Computed values

| Formula | Space group | Case | Functional | Theoretical Eg^dir [eV] | experiment |
|---|---|---|---|---|---|
| wurtzite LiI | - | -0.75% biaxial strain in the (0001) plane | GW (G0W0@PBE) | 6.422 | LiI (P63mc): optical gap 6.12 eV (film, exciton spectrum) |
| TiSiO₄ | Cmmm, no. 65 | on the lattice of SnSiO4 | HSE06 | 2.458 | - |
| MoW₃S₃Se₅ | Cm, no. 8 | +1.6% biaxial strain in the (100) plane | HSE06@PBE | 1.764 | - |
| Al₂AsP | P-4m2, no. 115 | - | LDA | 1.365 | - |
| tantalum oxide (Ta₂O₅) | I4/mmm, no. 139 | at 2 GPa | HSE06@PBE | 3.498 | Ta2O5 (Amm2) at ambient pressure: band gap 4.0 eV (powder, diffuse reflectance) |
| ZnSn3O4 | P4mm | - | HSE06 | 2.379 | - |
| cubic In₂ZnS₄ | Fd-3m, no. 227 | - | LDA (VWN) | 1.227 | In2ZnS4 (hexagonal, P63mc): band gap 2.4 eV (powder, UV-vis diffuse reflectance) |
| zinc-blende AlP | - | on the lattice of GaP | HSE06@PBE | 3.988 | unstrained AlP (cubic, F-43m): smallest direct gap 3.6 eV (4.2 K, at Γ point) |
| magnesium mercury zinc sulfide (MgHgZnS₃) | P3m1, no. 156 | -0.8% biaxial strain in the (0001) plane | GW (G0W0@PBE) | 1.603 | - |
| lithium niobium oxide (LiNbO₃) | Pna2₁, no. 33 | -1.2% biaxial strain in the (001) plane | HSE06@PBE | 5.273 | unstrained LiNbO3 (R3c): smallest direct gap 3.8 eV (single crystal, optical absorption) |
| Al₃B₅N₈ | Amm2, no. 38 | at 4 GPa | HSE06 | 4.123 | - |
| cubic spinel In₂ZnO₄ | - | +1% biaxial strain in the (001) plane, other dimensions held | PBE | 1.078 | - |